Y₂Cu₂O₃HSeS (R3̄m), (0001) face; r2SCAN+D4; surface energy: 0.23 J/m2
cesium hexafluoroantimonate (R3̄); G0W0 with spin-orbit coupling; theoretical band gap: 10.68 eV
HfSr₂SiO₆ (Fm3̄m); DFT (r2SCAN); high-frequency dielectric constant ε_∞ (r2SCAN): 3.93
TaHfBa₂O₆ (P6₃/mmc), (202̄3) face; DFT (r2SCAN) (remark: may be polar); surface energy: 1.33 J/m2
Al₄Ti₂C₅ (R3̄m); DFT (r2SCAN); V/N: 10.9 Å³/atom
Zn₃HgTe₄ (Pm); r2SCAN+rVV10; V/N: 29.6 Å³/atom
K₄Ga₂O₇ (C2); DFT (r2SCAN); density ρ: 3.16 g cm⁻³; energy relative to competing phases: 119 meV atom⁻¹; cohesive energy (E_coh): 3.77 eV atom⁻¹
BaPtGe (P213); DFT (r2SCAN); E_form: -1.02 eV atom⁻¹
Sn₆Pt₂Ni (Immm); DFT (r2SCAN); V/N: 21.9 Å³/atom
AlOs₂Fe₂Ti₂Sb (P4̄m2); DFT (r2SCAN); magnetization M: 0.00 μ_B/atom
Na2NbF6 (P-31m); DFT (r2SCAN); E_form: -3.20 eV atom⁻¹
dizirconium carbide (P3̄m1), (0001) face; DFT (r2SCAN); work function φ: 3.69 eV
Ti4Hg2C3 (P-3m1); DFT (r2SCAN); E_form: -0.76 eV atom⁻¹
Sc₂₂CsC₁₇ (P1̄); DFT (r2SCAN); theoretical band gap: 0.00 eV
Nb₅Ti₁₄O₄N₁₇ (P3m1); DFT (r2SCAN) (remark: the magnetic order is undecided); largest atomic magnetic moment: 0.37 Bohr magnetons; saturation magnetic polarisation J_s: 0.04 T; abs((N_↑ − N_↓)/(N_↑ + N_↓)) at E_F: 4 %; energy of the lowest non-ferromagnetic order relative to the ferromagnetic state: 0.0 meV per magnetic atom
Pd7Se6 (Pm-3m); DFT (r2SCAN); magnetization M: 0.00 μ_B/atom
V₈Al₅Ga₄Zn₁₄CuN₃₂ (P1); DFT (r2SCAN); density ρ: 5.18 g cm⁻³; energy relative to competing phases: 23 meV atom⁻¹; cohesive energy (E_coh): 4.57 eV atom⁻¹
C2S (R3̄); hybrid DFT (HSE06); theoretical E_g^dir: 5.79 eV
vanadium disulfide (I4̄m2), (110) face; DFT (r2SCAN); surface energy: 0.22 J/m2
Bi4Se2S (R-3m), (0001) surface; r2SCAN+rVV10; surface energy: 0.20 J/m2
α-BaZn2As2 (Pnma); hybrid DFT (HSE06); theoretical band gap: 0.73 eV [experiment: BaZn2As2 (tetragonal ThCr2Si2-type (beta), I4/mmm): band gap = 0.23 eV (ceramic, four-probe dc conductivity)]
Sc₂Te₂S (R3̄m); hybrid DFT (HSE06); theoretical E_g^dir: 1.62 eV; theoretical band-gap energy (incl. SOC): 0.37 eV
NbCrCoNiO₆ (R3̄); r2SCAN+rVV10 (remark: the magnetic order is undecided); magnetization M: 0.40 μ_B/atom
CuAlTe2 (I-42d); the study of doping limits (r2SCAN, against HSE06's band edges); lowest Fermi level attainable by p-type doping, referenced to the VBM: -0.30 eV; n-type doping limit (E_CBM − E_F): 1.31 eV
Sb(BF4)F4 (Cmcm); rev-vdW-DF2; V/N: 14.2 Å³/atom
K₄Rb₆Cs₄Si₄Te₃F₂₄ (R3̄m); DFT (r2SCAN); elastic shear modulus: 7 GPa; E: 17 GPa
NbTaTi₃C₄N (Cm); DFT (r2SCAN); bulk modulus B_0: 290 GPa
BeMn₂W (Fm3̄m); DFT (PBEsol); bulk modulus B_0: 251 GPa
Zr₂KSe₄ (P2₁/m); r2SCAN+rVV10; magnetization M: 0.00 μ_B/atom
Ta2W2As (P4mm); DFT (r2SCAN); mean specific surface energy of the Wulff polyhedron: 0.64 J/m2; proportion of the equilibrium particle surface occupied by the dominant facet type: 81 %; flatness of the equilibrium crystal habit: 8.38; elongation of the Wulff polyhedron: 1; particle sphericity from the Wulff construction: 0.48
Mo₂ScN₃ (R32), (112̄0) face; DFT (r2SCAN); surface energy: 2.60 J/m2
BiNi2O2(PO4) (Cmcm); r2SCAN+U; density ρ: 6.26 g cm⁻³; energy relative to competing phases: 38 meV atom⁻¹